formula  symmetry  system  theory  remark  result  experiment
InBSb2  P3m1  +1.6% biaxial strain in the (11-20) plane, other dimensions held  PBE+D3(BJ)  -  density of electronic states g(E) within roughly 0.2 eV on either side of the Fermi level 0.258 states/eV per atom; ⟨v<sub>F</sub>⟩ 4.674 10⁵ m/s  -
W<sub>2</sub>S<sub>3</sub>Se  P3m1  -  GFN1-xTB (tight binding)  -  theoretical smallest direct gap 1.701 eV  -
γ-TiH  P4<sub>2</sub>/mmc  +2.4% biaxial strain in (001), no Poisson relaxation  r²SCAN  -  density of electronic states g(E) within roughly 0.2 eV on either side of the Fermi level 0.513 states/eV per atom; ⟨v<sub>F</sub>⟩ 2.709 10⁵ m/s; strain energy 9.314 meV/atom; mean in-plane normal stress in the tension-positive convention 6.292 GPa  -
Na<sub>2</sub>ZnTaO<sub>4</sub>  P-6m2  -  r²SCAN  -  density of electronic states g(E) within roughly 0.2 eV on either side of the Fermi level 0.116 states/eV per atom  -
InScN<sub>2</sub>  P3m1  in the unit cell of InGaN<sub>2</sub>  PW91  -  harmonic average of the effective mass of holes over crystal directions 0.496 m_0  -
TiCo<sub>2</sub>Al  P4/mmm  -  r²SCAN  -  density of electronic states g(E) within roughly 0.2 eV on either side of the Fermi level 0.305 states/eV per atom; ⟨v<sub>F</sub>⟩ 4.386 10⁵ m/s; spin polarization near E<sub>F</sub> 94.64 %; maximum local spin moment 0.871 Bohr magnetons  TiCo2Al (Fm-3m): ordered moment 0.35 μB (for Co)
RbNbO3  Pm-3m  on the lattice of KNbO3  LDA  -  theoretical smallest direct gap 2.013 eV  -
Al<sub>2</sub>AgCuCl<sub>8</sub>  P-4  -  PBEsol  doubtful  harmonic average of the effective mass of holes over crystal directions 5.887 m_0  -
Ga7AlP2As6  R3  +1.2% biaxial strain in the (0001) plane  GFN1-xTB (tight binding)  -  V/N 21.8 Å3/atom  -
SnGeSi8  R3m  -  GFN1-xTB (tight binding)  without LO-TO splitting  maximum zone-center phonon frequency (no LO-TO splitting) 466 cm^-1  -
YNi<sub>4</sub>Al  P-6m2  -  SevenNet-0 (machine-learned potential)  -  ΔH<sub>f</sub> -0.48 eV/atom  -
Ru<sub>3</sub>Ni  Cmc2<sub>1</sub>  -1% [001] uniaxial strain  PET-OMat-S (machine-learned potential)  -  strain energy 1.496 meV/atom; σ (uniaxial, tension positive) -3.648 GPa  -
Cs<sub>2</sub>AgCuO<sub>2</sub>  C2/m  -  MACE-MPA-0 (machine-learned potential)  -  V/N 28.9 Å3/atom  -
Cu<sub>4</sub>InBi  P-6m2  -  PBEsol  -  density of electronic states g(E) within roughly 0.2 eV on either side of the Fermi level 0.319 states/eV per atom  -
GdDy2NbO7  Cmcm  -  PBE+U  -  ΔH<sub>f</sub> -3.74 eV/atom  -
TaWTe<sub>4</sub>  -  two-dimensional structure, biaxially strained in plane by -1.5%  PBE  -  theoretical E<sub>gap</sub> 0.00 eV  -
Ga-II  I-43d  -  PBEsol  -  density of electronic states g(E) within roughly 0.2 eV on either side of the Fermi level 0.393 states/eV per atom  -
MgAl<sub>3</sub>  Cmmm  +3% biaxial strain in (001), no Poisson relaxation  PBE+D4  -  density of electronic states g(E) within roughly 0.2 eV on either side of the Fermi level 0.390 states/eV per atom; mean in-plane normal stress in the tension-positive convention 4.154 GPa  -
Ti<sub>2</sub>HfCN<sub>2</sub>  Imm2  +1% [100] uniaxial strain  PBEsol  -  lattice constant a 3.111 Å; b 4.330 Å; lattice parameter c 9.216 Å; calculated density 8.407 g/cm3; mean NN distance 2.140 Å; minimum first-shell coordination distance d<sub>min</sub> of Hf 2.165 Å  -
PbCdTe<sub>2</sub>  P3m1  -  rSCAN  -  theoretical E<sub>gap</sub> 1.03 eV  -
Ga4N3As  P3m1  -1.5% uniaxial strain along [1-100]  PET-MAD-S 1.6 (machine-learned potential)  -  V/N 13.6 Å3/atom  -
In<sub>2</sub>GaAl<sub>3</sub>P<sub>6</sub>  P-4m2  -3% biaxial strain in (110), no Poisson relaxation  PBEsol  -  mean NN distance 2.352 Å; minimum first-shell coordination distance d<sub>min</sub> of Ga 2.337 Å; longest Ga bond length in the first coordination shell 2.337 Å  -
Ni2CsSe2  I4/mmm  -  PBE  -  calculated density 5.781 g/cm3; mean NN distance 2.648 Å; lattice constant a 4.038 Å; lattice parameter c 14.39 Å; mean Cs-site bond distance (CN = 8) 3.675 Å  a = 3.988, c = 14.419 Å (powder X-ray diffraction)
MgZnO<sub>2</sub>  Pmmn  biaxial ε<sub>∥</sub> = -2%, (010) plane  PBEsol  -  low-frequency dielectric constant 16.3  -
Cd<sub>4</sub>As<sub>2</sub>Se  P-6m2  -  r²SCAN  doubtful  mean NN distance 2.587 Å  -
NbV<sub>2</sub>Si<sub>6</sub>  C222  -  PBEsol  -  longest V bond length in the first coordination shell 2.722 Å  -
HfZr5O6  P-6  -  PET-OMat-S (machine-learned potential)  -  bulk modulus K 154 GPa  -
HfSSe  P3m1  -  PBE+D3(BJ)  doubtful  V/N 22.9 Å3/atom  -
LiFeSb  P4/nmm  -  SevenNet-0 (machine-learned potential)  -  V/N 16.7 Å3/atom  -
LiNbO<sub>3</sub>  C2/m  biaxial ε<sub>∥</sub> = -1.5%, (010) plane  CHGNet 0.3.0+D3(BJ) (machine-learned potential)  -  strain energy 1.214 meV/atom; mean in-plane normal stress in the tension-positive convention -1.132 GPa  -
TeMoO<sub>6</sub>  P4mm  -  PW91  doubtful: the gap is so narrow that the bands may be inverted  harmonic average of the effective mass of holes over crystal directions 1.542 m_0  -
tetragonal perovskite KNbO<sub>3</sub>  -  -2.25% [110] uniaxial strain  GW (G0W0@PBE)  -  theoretical smallest direct gap 3.704 eV  -